Simulation summary

At the HSE level, Li₂MgHf₂N₄ (space group R3̄m) shows a calculated smallest direct gap of 3.57 eV and a calculated Eg^SOC of 2.51 eV.

According to HSE, Zn₃Mo₂O₉ (space group P2₁/m) has a calculated smallest direct gap of 4.87 eV, a calculated Eg^SOC of 4.80 eV, a calculated density of 4.20 g cm⁻³ and a decomposition energy (negative if stable) of -2 meV/atom.

According to HSE, Ge2NbOF7 (space group Pc) has a calculated smallest direct gap of 4.47 eV and a calculated Eg^SOC of 4.45 eV.

At the r2SCAN+rVV10 level, AlGe₂AsO₈ (space group Cmmm) shows a calculated smallest direct gap of 2.42 eV.

In the lab, CuNb3O8 (P21/c) shows a smallest direct gap of 1.45 eV (powder, optical absorption edge) and a band gap of 1.3 eV (300 K). At the HSE level, CuNb₃O₈ (space group P2₁/c) shows a calculated smallest direct gap of 1.86 eV and a calculated Eg^SOC of 1.76 eV.

According to r2SCAN+rVV10, ZnBe3Te4 (space group P3m1) has a calculated smallest direct gap of 2.11 eV.

According to HSE, AlWO₄F (space group C2/c) has a calculated smallest direct gap of 6.19 eV and a calculated Eg^SOC of 5.92 eV.

According to r²SCAN, MgBe₂Te₃ (space group Cmc2₁) has a calculated smallest direct gap of 3.04 eV.

At the HSE level, LiCa2InAs2Te (space group C2/m) shows a calculated smallest direct gap of 1.23 eV and a calculated Eg^SOC of 1.07 eV.

Experiment gives Cs3Sb (Fm-3m) a band gap of 1.6 eV (DO3) and a density of 4.4 g/cm³ (cubic). Experiment gives Cs3Sb (alloy, Fd-3m) a band gap of 1.6 eV (300 K). According to HSE06+D3, cubic Cs₃Sb has a calculated smallest direct gap of 1.76 eV, a calculated Eg^SOC of 1.46 eV, a calculated density of 4.87 g cm⁻³ and a decomposition energy (negative if stable) of 7 meV/atom.

At the HSE level, PbAl₂O₄ (space group Pna2₁) shows a calculated smallest direct gap of 4.87 eV and a calculated Eg^SOC of 4.50 eV.

At the HSE level, RaAgAuGeS4 (space group C2) shows a calculated smallest direct gap of 1.90 eV.